Simulation summary

Ge_Zn in wurtzite-stannite copper zinc silicon selenide (1 in 4) was studied in DD-RSH-CAM, where its theoretical largest energy gap near the Fermi level equals 1.939 eV and its theoretical electronic gap between occupied and empty levels equals 1.939 eV. In the lab, undoped Cu2ZnSiSe4 (orthorhombic, wurtzite-derived, Pmn21) shows a band gap of 2.2 eV.

Within DFT-HSE06, O_N (next to 3 Ga and 3 In) in Sc3In2GaN6 in P-3m1 (1 in 18) is found to have a theoretical largest energy gap near the Fermi level of 1.599 eV and a theoretical electronic gap between occupied and empty levels of 0.000 eV.

Se_O in Ba2TiSnO6 in Fm-3m (1 in 24) was studied in HLE17, where its theoretical largest energy gap near the Fermi level equals 2.081 eV and its theoretical electronic gap between occupied and empty levels equals 2.081 eV.

Neutral V_Nb in Ba2TlNbO6 in R-3 (40-atom cell) was studied in DFT (LDA), where its theoretical largest energy gap near the Fermi level equals 1.748 eV and its theoretical electronic gap between occupied and empty levels equals 0.000 eV.

Within DFT-r2SCAN, neutral Li_i in NaLiY2F8 in Cmcm (24-atom cell) (remark: doubtful: two programs disagree under PBEsol) is found to have a theoretical largest energy gap near the Fermi level of 6.272 eV and a theoretical electronic gap between occupied and empty levels of 0.973 eV.

Within PBEsol+U, rhombohedral perovskite potassium niobate is found to have a theoretical largest energy gap near the Fermi level of 2.072 eV and a theoretical electronic gap between occupied and empty levels of 2.072 eV.

La_Ba in BaScAuSe3 in Cmcm (1 in 6) was studied in DFT-r2SCAN, where its theoretical largest energy gap near the Fermi level equals 1.140 eV and its theoretical electronic gap between occupied and empty levels equals 0.000 eV.

Na_Cu (site 2 of 2) in CZTS in I-4 (1 in 8) was studied in evGW0@r2SCAN, where its theoretical largest energy gap near the Fermi level equals 0.716 eV and its theoretical electronic gap between occupied and empty levels equals 0.716 eV.

Within rVV10, O substituting for F (site 3 of 3) in VB2F8 in C2/m (12.5% O) is found to have a theoretical largest energy gap near the Fermi level of 2.404 eV and a theoretical electronic gap between occupied and empty levels of 0.811 eV.

CsNaHgS2 in Cmme was studied in HISS, where its theoretical largest energy gap near the Fermi level equals 3.930 eV and its theoretical electronic gap between occupied and empty levels equals 3.930 eV.

Ta_Zr in monoclinic zirconium molybdate in C2/c (1 in 4) was studied in DFT-HSE06, where its theoretical largest energy gap near the Fermi level equals 3.477 eV, its theoretical electronic gap between occupied and empty levels equals 0.083 eV, its total magnetization of the cell equals 1 μ_B and its maximum atom-resolved spin moment equals 0.221 μ_B.

K2Li2ZrTe4 in C2 was studied in vdW-DF2, where its theoretical largest energy gap near the Fermi level equals 1.474 eV and its theoretical electronic gap between occupied and empty levels equals 1.474 eV.

Within SCAN0, a neutral S-on-Se antisite (site 1 of 4) in Hf2TiS2Se4 in P3m1 (36-atom cell) is found to have a theoretical largest energy gap near the Fermi level of 1.521 eV and a theoretical electronic gap between occupied and empty levels of 1.521 eV.

Within TASK, Al_Zn in MgZnSe2 in Pmn2_1 (25% Al) is found to have a theoretical largest energy gap near the Fermi level of 3.336 eV and a theoretical electronic gap between occupied and empty levels of 0.000 eV.

Within DFT-HSE06, a neutral Sn-on-Zn antisite (6-fold site) in Zn4SnGeO8 in C2/m (28-atom cell) is found to have a theoretical largest energy gap near the Fermi level of 1.358 eV and a theoretical electronic gap between occupied and empty levels of 1.182 eV.

Within r2SCAN+D4, neutral Hg_Li in Li2HgBr4 in I-42m (35-atom cell) is found to have a theoretical largest energy gap near the Fermi level of 1.925 eV and a theoretical electronic gap between occupied and empty levels of 0.276 eV.

Within HISS, Sn_C in manganese carbonate in P2/c (1 in 6) (remark: not the ground state) is found to have a theoretical largest energy gap near the Fermi level of 4.439 eV, a theoretical electronic gap between occupied and empty levels of 4.439 eV, a total magnetization of the cell of 30 μ_B and a maximum atom-resolved spin moment of 4.446 μ_B.

Within r2SCAN+D4, In_Ga in chalcopyrite silver gallium sulfide (25% In) is found to have a theoretical largest energy gap near the Fermi level of 1.383 eV and a theoretical electronic gap between occupied and empty levels of 1.383 eV. When undoped AgGaS2 (I-42d) is measured, the band gap is 2.7 eV (77 K, photoluminescence excitation).

SiGe in Pmma was studied in DFT-HSE06, where its theoretical largest energy gap near the Fermi level equals 0.917 eV and its theoretical electronic gap between occupied and empty levels equals 0.917 eV. In the lab, Si0.5Ge0.5 (alloy, amorphous) shows an optical gap of 1.45 eV (film, hydrogenated a-Si,Ge:H, about 50 at.% Ge, glow discharge, Tauc plot).

P_S (site 3 of 5) in Cd5ZnS5Te in Cm (1 in 15) was studied in DFT-HSE06, where its theoretical largest energy gap near the Fermi level equals 1.354 eV and its theoretical electronic gap between occupied and empty levels equals 0.000 eV.

I_Te in Cs6OTe2 in P-3 (1 in 6) was studied in DFT (LDA) (remark: doubtful: the moment doesn't fit the electron count, so bands are partly filled on this k-mesh), where its theoretical largest energy gap near the Fermi level equals 1.253 eV and its theoretical electronic gap between occupied and empty levels equals 0.000 eV.

Within BLYP, Co substituting for Li (6-fold site) in Li4NCl in C2/m (under -1.5% of biaxial strain in the (10-10) plane (on the ordered crystal's own axes), 1 in 16) is found to have a theoretical largest energy gap near the Fermi level of 0.598 eV and a theoretical electronic gap between occupied and empty levels of 0.417 eV.

Neutral V_S in Li3TaSSe3 in R3m (32-atom cell) was studied in DD-r2SCANH, where its theoretical largest energy gap near the Fermi level equals 3.462 eV and its theoretical electronic gap between occupied and empty levels equals 3.462 eV.

Within DFT-HSE06, Al_Si (site 3 of 6) in GeSi3 in P3m1 (1 in 24) (remark: doubtful: the k-mesh, or the interpolation on it, may be too coarse) is found to have a theoretical largest energy gap near the Fermi level of 0.746 eV.

Hf2ZrS4Se2 in P3m1 was studied in evGW@r2SCAN, where its theoretical largest energy gap near the Fermi level equals 1.581 eV and its theoretical electronic gap between occupied and empty levels equals 1.581 eV.

P_Al (site 1 of 2) in monocalcium aluminate in P2_1/m (1 in 8) was studied in DFT-HSE06, where its theoretical largest energy gap near the Fermi level equals 4.286 eV and its theoretical electronic gap between occupied and empty levels equals 4.286 eV.

Within rVV10, orthorhombic mercuric oxide is found to have a theoretical largest energy gap near the Fermi level of 1.032 eV and a theoretical electronic gap between occupied and empty levels of 1.032 eV. Measurements on it find a band gap of 2.2 eV.

Within DFT-PBEsol, S_Br (4-fold site) in RbCu2Br3 in Cmcm (1 in 12) is found to have a theoretical largest energy gap near the Fermi level of 1.487 eV and a theoretical electronic gap between occupied and empty levels of 0.058 eV.

Mo4S4Se3Te in P1 was studied in HSE06+D3(BJ), where its theoretical largest energy gap near the Fermi level equals 0.874 eV and its theoretical electronic gap between occupied and empty levels equals 0.874 eV.

Within HISS, Bi_Pt (next to 3 Se and 3 Te) in a sheet of Pt3Se4Te2 (1 in 9) is found to have a theoretical largest energy gap near the Fermi level of 0.837 eV, a total magnetization of the cell of 1 μ_B and a maximum atom-resolved spin moment of 0.133 μ_B.

A neutral Ga-on-P antisite in GaAl4P4As in I-4 (40-atom cell) was studied in DFT-PBEsol (remark: doubtful), where its theoretical largest energy gap near the Fermi level equals 0.451 eV.

H substituting for O in KTlO2 in R-3m (1 in 26) was studied in DFT-PBEsol, where its theoretical largest energy gap near the Fermi level equals 1.224 eV and its theoretical electronic gap between occupied and empty levels equals 0.000 eV.